Computed values

| Formula | Symmetry | lab value | Method | Remark | Formation energy from the elements [eV per atom] |
|---|---|---|---|---|---|
| B11 TiAg | P4/nmm, tetragonal | formation enthalpy = -3.199 kJ/mol (powder, direct synthesis calorimetry) | HSE06 | - | -0.06 |
| CaCo2SiPb | I4mm, tetragonal | - | BEEF-vdW | - | -0.19 |
| Hf2CuGa | Amm2, orthorhombic | - | PBEsol | - | -0.34 |
| ZrTa2SiC2 | P63mc, hexagonal | - | MACE-MPA-0 (machine-learned potential) | - | -0.66 |
| ordered SrMgAg2Al0.5In1.5 | Cm, monoclinic | - | HSE06 | - | -0.28 |
| La4Al3GaO12 | P-1 | - | r2SCAN+rVV10 | - | -3.53 |
| ordered Cd0.5Hg0.25Zn0.25Se | P-4m2, tetragonal | - | AM05 | doubtful: it includes the strain energy of another functional's geometry | -0.50 |
| TaAl2F8 | C2/m, monoclinic | - | r2SCAN | doubtful: it includes the strain energy of another functional's geometry | -2.92 |
| Zr2GaP | R-3m, rhombohedral | - | HSE06 | - | -1.05 |
| TiSSe | Pmn21 | - | r2SCAN+D3(BJ) | - | -1.44 |
| Ag8Ga | I4/mmm, tetragonal | - | SG4 | - | -0.03 |
| HfSi4C3Ge2 | Cm, monoclinic | - | PBEsol | - | 0.15 |
| Mg2ZnAs2 | P3m1 | - | vdW-DF-cx | - | -0.49 |
| AgYGaSn | Pmmm | - | r2SCAN | - | -0.45 |
| Be2SnGeAs4 | I-4 | - | PET-OMat-S (machine-learned potential) | - | -0.17 |
| MgSc3Ir2 | P4/mmm | - | vdW-DF-cx | - | -0.75 |
| ordered LiMgAl0.5Ga0.5O3 | C2, monoclinic | - | PBEsol | - | -2.50 |
| CaSnS3 | R-3c, rhombohedral | - | PBEsol | - | -0.97 |
| GeSiC | Imm2, orthorhombic | - | vdW-DF-cx | - | 0.41 |
| SrPdCuZn | R3m, rhombohedral | - | optB88-vdW | - | -0.44 |
| V3MoSi2 | Cmmm | - | r2SCAN+SOC | doubtful: it includes the strain energy of another functional's geometry | -0.36 |
| ordered CdS0.8Te0.2 | R3m, rhombohedral | - | PBEsol | - | -0.56 |
| NaLi2Se9 | Imm2 | - | rev-vdW-DF2 | doubtful: it includes the strain energy of another functional's geometry | -0.39 |
| gallium(III) sulfide | Cmc21, orthorhombic | Ga2S3 (Cc): formation enthalpy = -516 kJ/mol (298 K, thermochemical tables) | rVV10 | - | -0.71 |
| CaH2CdO2Cl2 | P3m1, trigonal | - | RPA@r2SCAN | - | -1.80 |
| LuAP | P21/m, monoclinic | - | r2SCAN | - | -3.56 |
| ordered Mg0.5Zn1.5LaAl2 | P-4m2, tetragonal | - | AM05 | - | -0.36 |
| Fe4ZrSi3 | P4/mmm | - | RPA@r2SCAN | - | -0.35 |
| BeCd2Se3 | P3m1, trigonal | - | PET-OMat-S+D3(BJ) (machine-learned potential) | - | -0.51 |
| YRu2In2C | P4/mmm, tetragonal | - | r2SCAN | - | -0.19 |
| GaAlNP | P3m1, trigonal | - | PET-OMat-S (machine-learned potential) | - | -0.41 |
| W2Si3C5 | R3m, rhombohedral | - | revTPSS | doubtful: it includes the strain energy of another functional's geometry | 0.08 |